Compound; Symmetry; Functional; Volume [Å³/atom]; lab value
Al6Si6B7N7Se6; P3; r²SCAN+rVV10; 18; -
Zr2MgN3; C2/c; GGA-PBEsol; 11; -
KCuAl2Te4; C2/c; r²SCAN; 34; -
SnAg2BaTe4; I222; r²SCAN; 35; -
KNbS2; R3m; r²SCAN+rVV10; 20; KNbS2 (P63/mmc): volume 19.65 Å³/atom (diffraction)
ZrScH6; Pm-3; r²SCAN; 7; -
Se2S; C2; r²SCAN; 29; -
SnIn2MgP4; I-42m; r²SCAN+rVV10; 25; -